DFT results

Ti₂FeCoAl₈ (I4/mmm)
functional: PET-OMat-S (machine-learned potential)
bulk modulus K: 118 GPa

Th₂P₂Se (P-3m1)
functional: PBEsol
formation enthalpy: -1.32 eV per atom

RbAgTe (P-6m2)
functional: vdW-DF3-opt2
remark: without LO-TO splitting
highest phonon wavenumber at q = 0 (without LO–TO splitting): 140 cm⁻¹

Mg₂ScCu (F-43m)
functional: r²SCAN+SOC
mean atomic volume: 18.5 Å^3/atom

CsRbK₂OI₂ (I4mm)
functional: SCAN+rVV10
formation enthalpy: -1.64 eV per atom

ordered NaInSe₀.₅Te₁.₅ (C2)
functional: r2SCAN
mean atomic volume: 36.1 Å^3/atom

ZrCu₂Hg (Fm-3m), with the lattice vectors of ZrCu₂Zn
functional: PET-MAD-S 1.6 (machine-learned potential)
remark: without LO-TO splitting
highest phonon wavenumber at q = 0 (without LO–TO splitting): 241 cm⁻¹

Fe₂CrCSn (P4/mmm), +3% uniaxial deformation along [001]
functional: HSE06
D(E) averaged from about 0.2 eV below to about 0.2 eV above EF: 0.280 states/eV per atom
spin polarization near EF: 18.18 %
maximum atom-resolved spin moment: 3.350 μ_B

HfPtPd₂ (P4/mmm)
functional: HSE06
D(E) averaged from about 0.2 eV below to about 0.2 eV above EF: 0.095 states/eV per atom

CoGeN2 (P63/mmc)
functional: r2SCAN
mean atomic volume: 10.1 Å^3/atom

Sn₃Si₆C (Imm2), (001) in-plane biaxial strain of +2%
functional: r2SCAN
calculated band gap Eg: 0.00 eV

ordered In₀.₂₅Al₀.₇₅P (Amm2)
functional: PBEsol
mean atomic volume: 21.6 Å^3/atom

CsCl₃ (R-3m)
functional: AM05
hole conductivity effective mass (directional harmonic mean): 4.831 mₑ

Zn₃S₂Te (I-4m2)
functional: PBEsol
elastic stiffness constant C33: 88.17 GPa
elastic stiffness constant C44: 37.82 GPa
νH: 0.310
vL (polycrystal): 4.649 km s⁻¹
shear sound speed (polycrystalline): 2.440 km s⁻¹
Debye temperature from elastic constants: 290.3 K

NbMnPt₂ (I4/mmm)
functional: PBEsol
remark: not the ground state
mean atomic volume: 14.7 Å^3/atom

ordered AgGaSe₀.₅S₀.₅Te (C2), (001) in-plane biaxial strain of +0.5%
functional: PBEsol
remark: without LO-TO splitting
highest phonon wavenumber at q = 0 (without LO–TO splitting): 310 cm⁻¹

AgCoZnGa (F-43m), on the lattice of IrCoZnGa
functional: HSE06
D(E) averaged from about 0.2 eV below to about 0.2 eV above EF: 0.176 states/eV per atom
spin polarization near EF: -4.29 %
maximum atom-resolved spin moment: 1.748 μ_B

MgScGa₂ (P4/mmm)
functional: AM05
remark: doubtful
average vF: 7.738 10⁵ m/s

ordered Cs₀.₅Rb₀.₅InO₂ (I-4)
functional: r²SCANh
calculated band gap Eg: 3.12 eV

Zr₂TiCo₆Sn₃ (Immm)
functional: PBEsol+DMFT
maximum long-time d-shell magnetic moment in the paramagnetic phase: 0.599 μ_B
largest instantaneous d-electron local moment: 1.586 μ_B
m*/m_band: 2.144

Ba2TaO4 (I4/mmm), at 2 GPa
functional: BLYP
D(E) averaged from about 0.2 eV below to about 0.2 eV above EF: 0.383 states/eV per atom

TiCrNiAl (F-43m), -1.2% uniaxial deformation along [001]
functional: LAK
net magnetization: 1.26 μB/atom

V₃W₅ (Im-3m), with the lattice vectors of Ta₃W₅
functional: r2SCAN
mean nearest-neighbour (NN) spacing: 2.782 Å
average distance from the V site to its 8 nearest neighbors: 2.782 Å

Zn₂OS (I-42d)
functional: PBEsol
elastic stiffness constant C13: 95.52 GPa
elastic stiffness constant C33: 138.0 GPa
elastic stiffness constant C44: 57.64 GPa
νH: 0.348
vL (polycrystal): 5.629 km s⁻¹
shear sound speed (polycrystalline): 2.716 km s⁻¹

Rb₂KAu₃Bi₂ (R-3m), 1 GPa
functional: HSE06
calculated band gap Eg: 1.39 eV

Ti4AgAl3 (Pmmm)
functional: r2SCAN
mean atomic volume: 16.2 Å^3/atom

Y₂W₂Se₉ (P-1)
functional: PET-OMAD-S (machine-learned potential)
lowest ω_opt(Γ) (< 0 if imaginary): 33.85 cm⁻¹

MnFe₂Al₂In (I4/mmm)
functional: PBEsol
calculated band gap Eg: 0.00 eV

KAuF₆ (R-3m)
functional: r2SCAN
remark: doubtful: two programs disagree under PBEsol
birefringence (ne − no): 0.056

TiP-type ZrAs, shear strain of +3.6% between the [11-20] and [0001] directions
functional: r2SCAN
λe-ph: 0.256
electron mean free path λ (300 K): 7.395 nm

B1 ZrN, +2.4% uniaxial deformation along [001]
functional: r²SCAN-L
D(E) averaged from about 0.2 eV below to about 0.2 eV above EF: 0.351 states/eV per atom
average vF: 9.576 10⁵ m/s
direction-averaged ωp: 8.553 eV
bare in-plane plasma frequency ωp,ab: 8.652 eV
Drude plasma energy ħω_p along the c axis: 8.352 eV
directionally averaged resistivity–mean free path product: 6.769 10⁻¹⁶ Ω m²
experiment: ZrN (Fm-3m): plasma energy 7.35 eV (film, 295 K, Drude-Lorentz fit to published optical spectra), plasma energy 8.08 eV (film, Drude-Lorentz fit to a published dielectric function)

BeZnTeS (Cm)
functional: PET-OMAD-S (machine-learned potential)
bulk modulus K: 65 GPa